DFT results

* cubic antiperovskite Ca3NAs: DFT (LDA) V/N 20.2 A^3/atom [experiment: Ca3NAs (Pnma): volume = 21.45 Å³/atom (diffraction)]
* IrNi3Ge2Si2 (Pm, No. 6): PET-OMat-S (machine-learned potential) V/N 13.6 A^3/atom
* WC-type NbN, 6 GPa: DFT-PBEsol V/N 10.4 A^3/atom [experiment: NbN (P-6m2) at ambient pressure: volume = 10.44 Å³/atom (diffraction)]
* BaCaF2Cl2 (P4mm, No. 99), under uniaxial strain of +1.6% in the [001] direction: HSE06@PBE calculated bandgap 6.46 eV
* Mo3NbN4 (Pm-3m, No. 221): DFT-PBE (remark: without LO-TO splitting) highest-frequency Γ mode without LO–TO splitting 384 cm-1
* NaCl-type AlP: WC total DOS at the Fermi energy 0.345 states/eV per atom, average band velocity magnitude at EF 6.473 10⁵ m/s, arithmetic mean of the Voigt and Reuss shear moduli 49.81 GPa, isotropic Young's modulus in the Voigt–Reuss–Hill (VRH) scheme 129.5 GPa, total energy per atom referenced to the wurtzite (B4) structure 219.7 meV/atom, ν_VRH 0.300
* MgZnO2 (P4/mmm, No. 123), ε_biax = +3% in the (001) plane, all other strains zero: PET-OMat-S+D3(BJ) (machine-learned potential) min. optical phonon freq. at Γ (imag. as negative) 158.0 cm-1
* rock-salt ZnO, +2% (111) biaxial strain: DFT (LDA) V/N 9.6 A^3/atom [experiment: unstrained ZnO (P63mc): volume = 11.90 Å³/atom (293 K, diffraction)]